tetragonal Nb4N3 was studied in r2SCAN meta-GGA, where its u_rms of Nb along c at 298 K equals 0.063 angstrom, its rms displacement of Nb perpendicular to c at 298 K equals 0.058 angstrom, its u_rms of N along c at 298 K equals 0.067 angstrom and its rms displacement of N perpendicular to c at 298 K equals 0.062 angstrom.
Na3RuH7 [P42/mnm] was studied in r2SCAN meta-GGA, where its average volume per atom equals 10.7 Å³/atom. In experiments on it, the volume is 11.13 Å³/atom (diffraction).
Within r2SCAN meta-GGA, trigonal AgVWO6 [P-31c, trigonal] (remark: has imaginary modes; without LO-TO splitting) is found to have a maximum zone-center phonon frequency (no LO-TO splitting) of 797 1/cm.
Within r2SCAN with spin–orbit coupling, electrons in the conduction band of orthorhombic CaYCuSe3 [Cmcm, orthorhombic] is found to have an absolute Seebeck coefficient S(T = 300 K) at doping level N = 1e+18 cm⁻³ of -480 μV/K, an absolute Seebeck coefficient S(T = 300 K) at doping level N = 1e+19 cm⁻³ of -284 μV/K, an absolute Seebeck coefficient S(T = 300 K) at doping level N = 1e+20 cm⁻³ of -110 μV/K and an absolute Seebeck coefficient S(T = 300 K) at doping level N = 1e+21 cm⁻³ of -27 μV/K.
monoclinic LaSnF7 [P21, monoclinic] was studied in r2SCAN meta-GGA, where its ε(0) equals 6.5.
hexagonal SrHg3 [P63/mmc, hexagonal] was studied in r2SCAN meta-GGA, where its SC gap equals 0.42 meV, its relative variation of the superconducting energy gap Δ equals 26 %, its London penetration depth λL equals 52 nm, its coherence length in the superconducting state equals 190 nm, its Sommerfeld constant γ including the electron-phonon factor (1 + λ) equals 9.8 mJ/(K² mol of formula units) and its Fermi-level density of states g(EF) summed over spin equals 0.52 per eV per atom.
Electrons in Sb2S3 [R-3m] was studied in r2SCAN with spin–orbit coupling (remark: The undoped crystal's own electrons and holes change the coefficient by 10 μV/K or more up to 10¹⁸ per cm³ at 600 K and up to 10¹⁹ at 900 K, and the second set's often at heavier doping and lower temperature too. Those values hang on the gap, and on giving electrons and holes the same relaxation time. r2SCAN usually makes a gap too narrow. HSE06 gives these bands a gap of 0.70 eV), where its absolute Seebeck coefficient S(T = 900 K) at doping level N = 1e+18 cm⁻³ equals -78 μV/K, its absolute Seebeck coefficient S(T = 900 K) at doping level N = 1e+19 cm⁻³ equals -244 μV/K and its absolute Seebeck coefficient S(T = 900 K) at doping level N = 1e+20 cm⁻³ equals -147 μV/K.
tetragonal BaAgTeF [P4/nmm, tetragonal] was studied in r2SCAN and r2SCAN+rVV10, where its ε(0) equals 12.5.